Calculated properties

## ordered CdS0.4Se0.6 (I4/mmm), uniaxially strained by -2.4% along [001]
r2SCAN results
volume: 22 Å³/atom

## Sr2NH (Fd-3m)
HSE06 results
volume: 20 Å³/atom

## ordered Ba0.5Sr0.5GeSe2 (P2/m)
PET-MAD-S 1.6 (machine-learned potential) results
volume: 28 Å³/atom

## palmierite-type Ba3O8P2
MACE-MPA-0 (machine-learned potential) results
volume: 15 Å³/atom
expt.: volume = 14.54 Å³/atom (diffraction)

## ordered In0.5Al0.5P0.75Sb0.25 (R3m), -1% equibiaxial strain in (11-20)
PBEsol results
volume: 24 Å³/atom

## AsGeSe (Pnna)
r2SCAN+D3(BJ) results
volume: 26 Å³/atom
expt.: volume = 24.94 Å³/atom (diffraction)

## FePdS2 (P-6m2)
PET-OMat-S (machine-learned potential) results
volume: 16 Å³/atom

## AlCo2Mo (Fm-3m), parallel (FM) spin order
LDA results
remark: doubtful
volume: 12 Å³/atom

## anatase-type O2Sn
PET-OMAD-S+D3(BJ) (machine-learned potential) results
volume: 14 Å³/atom
expt.: O2Sn (P42/mnm): volume = 11.97 Å³/atom (diffraction)

## LaP4ScY2 (Imma), -2.25% equibiaxial strain in (001)
SOGGA11 results
volume: 23 Å³/atom

## PdPt2NiGe2 (P3m1), at 4.5 GPa
LDA results
volume: 14 Å³/atom

## Ba2Cu2Cd2S5 (C2/m)
GAM results
volume: 25 Å³/atom

## AsClTe (P3m1)
PET-MAD-S 1.6+D3(BJ) (machine-learned potential) results
volume: 27 Å³/atom

## C3InLuN6 (R3)
HSE06 results
volume: 15 Å³/atom

## AlB5N6 (P3m1)
r2SCAN results
volume: 7 Å³/atom

## Ag2CuSn3Y3 (P-62m)
PBEsol results
volume: 22 Å³/atom

## Ge3Ti (Cmcm)
PBEsol results
volume: 16 Å³/atom

## Li3AgLu4Se8 (P-3m1)
mBEEF results
volume: 22 Å³/atom

## Ba2ZnSeO6 (Fm-3m), -1.2% uniaxial strain along [001]
HSE06 results
volume: 13 Å³/atom

## ordered GeS0.5Se0.5 (R3m)
optPBE-vdW results
volume: 25 Å³/atom

## GeMg2Te4 (I-42m)
revTPSS results
volume: 35 Å³/atom

## ordered Zr0.25Ti0.75N (Pm-3m)
r2SCAN results
volume: 10 Å³/atom

## Hf2NbAl (Cmcm), -1% uniaxial strain along [001]
PBEsol results
volume: 19 Å³/atom

## ordered LuIn0.5Ga0.5 (P4/mmm)
r2SCAN results
volume: 23 Å³/atom